DFT results

r2SCAN+rVV10 predicts that Pb2(PF6)F3 (No. 150) has a volume per atom of 15.3 Å³/atom.
AMSET (r2SCAN's bands fitted to HSE06's, with spin-orbit coupling) gives ordered Mg0.5Zn0.5O (No. 141) (temperature: 300, bands: hse06, carriers: holes, doping: 19) a Seebeck coefficient calculated with AMSET at 300 K and a hole concentration of 10¹⁹ cm⁻³ of 424 uV/K, an AMSET-calculated p-type power factor maximized over carrier concentration at 300 K of 44.8 μW/(cm K²) and a peak p-type ZT at 300 K with an assumed lattice thermal conductivity of 1.01.
r2SCAN meta-GGA gives Li5Pb2 (No. 166) a magnetic moment per atom of 0.00 μB per atom.
Measurements on KNbO3 (orthorhombic perovskite, Amm2) find a highest zone-centre phonon of 602 cm⁻¹ (ceramic, 300 K, Raman scattering). a learned potential, harmonic, on a structure that the potential relaxed and DFT didn't gives KNbO3 (C2/m) a wavenumber of the lowest-lying q = 0 optical phonon computed with an ML potential (negative for an unstable mode) of 35 cm⁻¹, an ω_max(Γ) (MLIP, no LO-TO splitting) of 870 cm⁻¹, a minimum phonon frequency over cell-doubling q-points with a machine-learned interatomic potential (negative values denote imaginary frequencies) of -29 cm⁻¹, a wavenumber of the largest imaginary mode from a machine-learned force field (written as negative, 0 if absent) of -29 cm⁻¹ and a MLIP maximum phonon frequency of 916 cm⁻¹.
DFT (PBE) predicts that KYS2 (R-3m) has a m*_e along the lightest axis of 0.548 m0, an electron effective mass in the heaviest direction of 0.82 m0, an electron DOS mass of 1.555 m0, a CB to CB+1 separation ΔE at the CBM k-point of 2.60 eV, a minimum eigenvalue of the hole effective-mass tensor of 0.645 m0 and a hole effective mass in the heaviest direction of 4.427 m0.
r2SCAN+rVV10 gives AgBiHgI6 (No. 5) a magnetic moment per atom of 0.00 μB per atom.
r2SCAN meta-GGA gives MgReN3 (No. 9) a formation energy per atom of -0.34 eV per atom.
r2SCAN meta-GGA predicts that KAcSnS4 (No. 4) has a magnetic moment per atom of 0.00 μB per atom.
phonons alone in r2SCAN, at 300 K gives ScPd3H (No. 221) a r2SCAN electron mean free path at 300 K of 21.9 nm.
PBEsol, harmonic predicts that Na2SrHgSb2 (No. 26) (element: Hg) has a 1D u_rms (Hg, 298 K, PBEsol) of 0.149 angstrom.
at 0 K, r2SCAN+rVV10 gives ferroelectric lithium tantalate a maximum clamped Pockels coefficient r^S of 24.08 pm/V, a constant-strain EO figure of merit n³r in the most favorable direction of 243.3 pm/V and a maximum clamped n³r/ε (ε along the applied field) of 7.41 pm/V.
PBEsol, for the best-conducting or the mean polarisation predicts that MgPtGa (No. 216) (wavelength: 633, thickness: 10) has a lowest plasmon energy for the most conductive or the average polarisation of 13.89 eV.
r2SCAN meta-GGA gives V2B2C (No. 166) a highest magnetic moment on any atom of 0.39 Bohr magnetons, a magnetisation μ_0M of 0.00 T, an absolute value of the spin polarization at E_F of 0.0 % and an energy of the lowest non-ferromagnetic order relative to the ferromagnetic state of -6 meV per magnetic atom.
r2SCAN meta-GGA gives K2VOF5 (No. 107) a theoretical density of 2.90 g/cc, an energy relative to competing phases of -18 meV per atom and a cohesive energy of 4.56 eV per atom.
r2SCAN+rVV10 gives Tl2AcAgTe3 (No. 160) a lowest zone-centre optical mode frequency of 31 cm⁻¹ and a frequency of the highest phonon mode of 155 cm⁻¹.
DFT (PBE) predicts that Pd3InBiSe2 (No. 166) has a theoretical density of 8.79 g/cc, an energy relative to competing phases of 46 meV per atom, a cohesive energy of 3.41 eV per atom and a density of states at the Fermi level of 0.46 per eV per atom.
r2SCAN meta-GGA predicts that Li2Zn3SiAs4 (No. 121) has a calculated E_P at the smallest direct gap of 7.15 eV and a calculated blueshift of the optical absorption onset from the electronic band gap of 0.11 eV.
r2SCAN meta-GGA gives Zr3As (No. 82) a root-mean-square Fermi speed ⟨v_F²⟩^(1/2) of 1.82 10⁵ m/s.
r2SCAN meta-GGA gives weberite-type Sm3TaO7 (No. 20) a theoretical density of 7.95 g/cc and an energy relative to competing phases of -28 meV per atom.
r2SCAN meta-GGA predicts that Ir2ZnAl (No. 225) has a theoretical density of 14.73 g/cc, an energy relative to competing phases of 7 meV per atom, a cohesive energy of 5.50 eV per atom and a density of states at the Fermi level of 0.22 per eV per atom.
r2SCAN, static, by perturbation theory gives KBiTeS (No. 160) a powder-averaged static SHG coefficient of 36.75 pm/V and a static SHG d_max (parallel polarizations) of 53.66 pm/V.
r2SCAN meta-GGA predicts that Sr3PbSe2S2 (No. 139) has an ε_∞ (r2SCAN) of 6.59.
r2SCAN meta-GGA gives Li2ZrN2 (lithium zirconium nitride) (No. 164) a formation energy per atom of -1.31 eV per atom.
r2SCAN meta-GGA gives Ti2TaMo4 (No. 166) a bandwidth of hyperbolic dispersion of 0.00 eV, a chroma of 4, a L* colour parameter of 82, a CIELAB a* of 1, a CIELAB b* of 4 and a minimum principal-axis plasma energy ħω_p,min of 4.99 eV.
r2SCAN meta-GGA gives beta1-Mg3In a magnetic moment per atom of 0.00 μB per atom.
r2SCAN meta-GGA predicts that Re3Os (No. 194) has a volume per atom of 14.5 Å³/atom.
r2SCAN meta-GGA predicts that LuTcB4 (Cmmm) has a magnetic moment per atom of 0.00 μB per atom.
r2SCAN meta-GGA predicts that SrAlSi (P63/mmc) has a solar-weighted absorptance of a planar surface of 58 %, a negative of the ratio of the real to the imaginary part of the permittivity at 300 nm of 0.33, a reflectivity R(λ = 300 nm) of 52 %, a daylight transmittance at a film thickness of 10 nm of 43 %, a 300 nm reflectivity contrast between light polarizations of 27 points and a plasma frequency anisotropy ω_p,mid/ω_p,max along the principal axes of 1.
r2SCAN+rVV10 gives KBaP (P-62m) a theoretical density of 3.56 g/cc, an energy relative to competing phases of 42 meV per atom and a cohesive energy of 3.08 eV per atom.
r2SCAN meta-GGA gives CaMgCu2Ge2 (No. 129) an electrical resistivity of a square nanowire 8 nm wide at 300 K (r2SCAN) of 29.7 μΩ·cm.
r2SCAN meta-GGA predicts that NaAgY2S4 (No. 10) has a formation energy per atom of -1.83 eV per atom.
r2SCAN+rVV10 predicts that Pb3SnTe4 (R-3m) has a theoretical density of 7.72 g/cc, an energy relative to competing phases of 3 meV per atom and a cohesive energy of 3.28 eV per atom.